Calculated properties

According to PET-OMat-S (machine-learned potential), zinc-blende AlP (F-43m) has a volume of 20.9 Å³ per atom. According to MACE-MPA-0 (machine-learned potential), CeCu2Ge2 (#139) has a volume of 17.7 Å³ per atom. According to PBE+D3(BJ), HfPt2SeS4Te (#8) has a volume of 21.0 Å³ per atom. At the DFT (PBE) level, anatase TiO2 (I41/amd) shows a volume of 11.7 Å³ per atom. Experimentally, TiO2 (I41/amd) has a volume of 12.01 Å³/atom (diffraction). At the Stillinger-Weber (force field) level, Cd2ZnSe2Te (#1) shows a volume of 27.9 Å³ per atom. At the DFT (PBEsol) level, cuprite-type silver oxide shows a volume of 17.5 Å³ per atom. In the lab, it shows a volume of 17.98 Å³/atom (diffraction). According to DFT (PBEsol), HfMn3Fe3Si4Ge2 (#1) (remark: not the ground state) has a volume of 12.5 Å³ per atom. According to PET-OMAD-S+D3(BJ) (machine-learned potential), YSc2GaN4 (#160) has a volume of 11.2 Å³ per atom. At the r2SCAN meta-GGA level, In2AlSb3 (#119) shows a volume of 33.2 Å³ per atom. At the MACE-MPA-0 (machine-learned potential) level, AlIn3S6 (R3) shows a volume of 21.3 Å³ per atom. According to PET-OMat-S (machine-learned potential), ordered Hf0.5Zr0.5Ru (#225) has a volume of 17.3 Å³ per atom. At the Tersoff (force field) level, Si3Ge (Cc) shows a volume of 19.0 Å³ per atom.